Calculated properties

HSE06 gives Ti4Rh2Pt2Cu3AgAl4 in I-42m a volume of 14.4 Å³/atom.
PBEsol predicts that La4NP2Bi in Cmcm has a volume of 27.9 Å³/atom.
PBEsol gives Pb2SnSSe2 in P-3m1 a volume of 26.8 Å³/atom.
SevenNet-l3i5 (machine-learned potential) gives Nb4RuIrCo6 in P2/m, monoclinic a volume of 13.6 Å³/atom.
HSE06 gives tin dioxide in Pnma, orthorhombic a volume of 13.6 Å³/atom. In experiments on SnO2 (P42/mnm), the volume is 11.91 Å³/atom (diffraction).
r2SCAN predicts that Ti3VMoC5 in Cm, monoclinic has a volume of 9.9 Å³/atom.
PET-MAD-S 1.6 (machine-learned potential) predicts that scandium monoselenide in P-6m2, hexagonal has a volume of 20.6 Å³/atom. When ScSe (Fm-3m) is measured, the volume is 20.09 Å³/atom (diffraction).
PET-OMat-S (machine-learned potential) gives LaScNiS3 in P2_1/m, monoclinic a volume of 19.8 Å³/atom.
PBEsol gives PrCoGe in P4/nmm, tetragonal a volume of 18.3 Å³/atom. When PrCoGe (P4/nmm) is measured, the volume is 19.67 Å³/atom (diffraction).
PBEsol predicts that Tl2SeCl2Br4 in I4/m, tetragonal has a volume of 28.4 Å³/atom.
PET-OMAD-S (machine-learned potential) predicts that Sn3Ge2 in Imm2, orthorhombic has a volume of 29.6 Å³/atom.
r2SCAN gives celestine (strontium sulfate) a volume of 12.8 Å³/atom. Experimentally, it has a volume of 12.79 Å³/atom (diffraction).